First-principles data

PBEsol predicts that tetragonal Ag₂Ba₂O₂Se₂Zn in I4/mmm has a wavenumber of the lowest-lying optical phonon at the Brillouin zone centre (negative if imaginary) of 53.92 cm⁻¹. PBEsol gives orthorhombic Al₄Cu₂Ru in Cmmm a computed band gap Eg of 0.00 eV. r2SCAN predicts that rhombohedral AgAl₄Pt₂Ru in R3̄m has a formation energy from the elements of -0.78 eV atom⁻¹. SevenNet-0 (machine-learned potential) gives NbAu3 in Pmmn a wavenumber of the lowest-lying optical phonon at the Brillouin zone centre (negative if imaginary) of 49.99 cm⁻¹. LDA gives tetragonal CuNi₅Zn₂ in I4/mmm (remark: doubtful) a formation energy from the elements of -0.13 eV atom⁻¹. r2SCAN+D3(BJ) predicts that Al2TeS4 in C2/m (on the lattice of In2TeS4) has a computed Eg^dir of 1.740 eV. PET-OMAD-S+D3(BJ) (machine-learned potential) gives orthorhombic barium disilicide (-0.75% (010) biaxial strain) an average volume per atom of 26.0 Å3/atom. In experiments on unstrained BaSi2 (Pnma), the volume is 29.03 Å³/atom (diffraction). r2SCAN predicts that rhombohedral In₂NiO₆Sn in R3 has an average volume per atom of 11.9 Å3/atom. HSE06 predicts that tetragonal Ga₂SeSi in I4̄2d (+4.5% shear deformation between [100] and [001]) has a computed Eg^dir of 1.742 eV, a median photon energy of the optical transitions of 4.592 eV, an energy difference ΔE with respect to the unstrained lattice of 7.113 meV per atom and a τ_shear of 2.131 GPa. MACE-MPA-0 (machine-learned potential) gives orthorhombic MoTa₄Zr in Amm2 a wavenumber of the lowest-lying optical phonon at the Brillouin zone centre (negative if imaginary) of 66.99 cm⁻¹. rev-vdW-DF2 gives rhombohedral CaS₃Sb in R3̄ a formation energy from the elements of -0.92 eV atom⁻¹. HSE06 gives Ba4Sr3MgGe4 in Pm (+2.25% biaxial strain in the (001) plane, other dimensions held) a computed band gap Eg of 0.50 eV. HSE06 predicts that corundum-type In2O3 in R-3c (+6.75% shear strain between [1-100] and [11-20]) has a me* of 0.20 m_0. In experiments on unstrained In2O3 (cubic, Ia-3), the electron mass is 0.3 m_e. r2SCAN gives V3Te4 in R-3 an average volume per atom of 24.5 Å3/atom. Measurements on V3Te4 (C2/m) find a volume of 22.29 Å³/atom (diffraction). RPA@r2SCAN predicts that rhombohedral C₂V₂Zr in R3̄m has a formation energy from the elements of -0.57 eV atom⁻¹. TASK gives hexagonal copper silver selenide (AgCuSe) in P6₃/mmc a DOS within ~0.2 eV of EF of 0.034 states/eV per atom. PBEsol gives tetragonal Al₂S₂Se in I4₁md an average volume per atom of 23.9 Å3/atom. TASK predicts that tetragonal Br₂CrFGa in P4/mmm ((110)-layered antiferromagnetic order) has a net magnetization of 0.00 μB/atom. PBEsol gives tetragonal CsGeN in P4/nmm (remark: without LO-TO splitting) a maximum zone-center phonon frequency (no LO-TO splitting) of 933 cm⁻¹. optB88-vdW predicts that cubic Cl₆CsKNaY in F4̄3m has an average volume per atom of 30.1 Å3/atom. rVV10 predicts that triclinic C₁₀H₈Br₂I₂Sb₂Pt in P1̄ has a wavenumber of the lowest-lying optical phonon at the Brillouin zone centre (negative if imaginary) of 26.52 cm⁻¹. PBEsol+DMFT gives Mg2Co3Ga in R-3m a computed band gap Eg of 0.00 eV. PBEsol predicts that rhombohedral Al₆Si₅ in R3̄c (P = 10 GPa) has an average volume per atom of 17.2 Å3/atom. rSCAN predicts that cubic BaPtSi in P2₁3 has a DOS within ~0.4 eV of EF of 0.274 states/eV per atom.